Relaxed structures from a DFT study of Al on Ta's site in LiTaO3 (R3c)

They can include metastable forms and reference structures, such as a clean host or a free molecule. Learned potentials proposed many of the starting structures, and made any amorphous part.

A periodic cell (AlLi16O48Ta15, charge +4), relaxed in HSE06 with forces of up to 0.16 eV/Å left:
80
Lattice="5.1374 -8.8982 0 -5.1374 -8.8982 0 -5.1374 -2.9661 -9.201" pbc="T T T"
Li -7.575 -16.311 -9.125
Li -5.127 -11.879 -9.108
Ta -5.07 -6.118 -8.795
Ta -5.089 -14.785 -8.509
Ta -2.601 -10.341 -8.488
Ta -7.732 -10.373 -8.401
O -6.684 -15.075 -7.476
O -1.607 -14.879 -7.479
O -4.562 -13.266 -7.456
O -1.638 -11.672 -7.524
O -4.228 -10.569 -7.489
O -7.068 -8.786 -7.496
O -1.937 -8.835 -7.487
O -4.135 -7.124 -7.461
O -4.205 -19.394 -7.408
O -4.031 -16.012 -7.43
O -6.754 -11.667 -7.401
O -4.566 -4.34 -7.14
Li -2.701 -13.235 -6.951
Li -5.109 -17.593 -6.939
Li -5.121 -8.846 -6.883
Li -7.449 -13.431 -6.827
Al -0.295 -11.318 -6.496
O -0.109 -13.82 -6.152
Ta -5.137 -11.776 -6.157
Ta -2.548 -7.417 -6.166
Ta -2.523 -16.363 -6.1
Li -5.073 -14.79 -5.442
O -0.578 -12.884 -5.359
O -3.055 -14.703 -5.209
O -6.204 -13.101 -5.185
O -3.492 -12.102 -5.177
O -5.757 -10.283 -5.165
O -0.638 -10.274 -5.155
O -3.535 -8.699 -5.174
O -6.006 -7.58 -5.183
O -0.883 -7.591 -5.207
O -3.103 -5.804 -5.197
O -3.522 -17.59 -5.128
Li -2.548 -10.422 -4.56
Li -2.434 -19.089 -4.365
Li -4.96 -6.086 -4.334
Ta -5.076 -8.883 -3.853
Ta -0.027 -8.936 -3.916
Ta -2.752 -13.357 -3.752
Ta -2.412 -4.625 -3.728
O 0.97 -13.558 -2.972
O -1.981 -2.923 -2.976
O -1.576 -18.026 -2.867
O -1.533 -14.579 -2.932
O -1.946 -11.805 -2.93
O -4.093 -10.179 -2.864
O 1.045 -10.201 -2.911
O -4.491 -7.346 -2.875
O -4.292 -13.513 -2.79
O -1.615 -9.067 -2.845
O 0.715 -7.415 -2.832
O -1.579 -5.887 -2.74
Li -5.207 -11.751 -2.541
Li 0.012 -11.891 -2.434
Li -2.45 -16.332 -2.345
Li -2.638 -7.46 -2.137
Ta -0.005 -14.794 -1.557
Ta 2.544 -10.366 -1.565
Ta -2.479 -10.325 -1.593
Ta 0.071 -6.16 -1.57
O -1.043 -16.091 -0.642
O -0.576 -13.264 -0.592
O -3.491 -11.697 -0.56
O 1.646 -11.704 -0.555
O -0.88 -10.567 -0.595
O 1.946 -8.854 -0.589
O -3.517 -6.184 -0.58
O -0.693 -4.488 -0.567
O -0.876 -1.727 -0.621
O -3.189 -8.876 -0.538
O -0.979 -7.287 -0.5
O 1.651 -6.067 -0.546
Li -5.171 -8.856 -0.448
Li 2.47 -13.464 -0.019
